We ran optB86b-vdW on SrZrNi₄P₄ (C2/m) and found that its density of states within about 0.2 eV of the Fermi level is 0.326 states/eV per atom.
When K₂NaAsCl₆ (Fm-3m) (1 GPa) is calculated with DFT-PBE, the mean electron mass is 0.54 electron masses.
We ran DFT (r2SCAN) on InGa3P4 (P3m1) and found that its energy of formation is -0.4 eV per atom.
We ran PET-OMat-S (machine-learned potential) on La₄B₂N₅ (C2/m) and found that its volume is 15 Å³ per atom.
We ran SevenNet-0 (machine-learned potential) on MoSnO4 (Cmmm) and found that its volume is 12 Å³ per atom.
We ran DFT-PBEsol on TlAlF₄ (P4/mmm) ([001] axis strained uniaxially by +1.5%) and found that its lattice constant a is 3.638 Å, its lattice constant c is 6.415 Å, its density is 6.012 g/cm³, its mean distance to the nearest neighbour is 1.992 Å, its shortest distance from Al to its first shell of neighbours is 1.793 Å and its longest distance from Al to its first shell of neighbours is 1.819 Å. Measurements on unstrained TlAlF4 (P4/mmm) find a = 3.649, c = 6.414 Å (diffraction). Measurements on unstrained TlAlF4 (tetragonal, P4/mmm) find a density of 6.09 g/cm³.
We ran GLLB-SC on Rb2SBr3I3 (R3m) (remark: doubtful) and found that its mean electron mass is 0.29 electron masses.
When an ultrathin sheet of FeTe is calculated with DFT-PBE, the net moment is 1.0 μB per atom.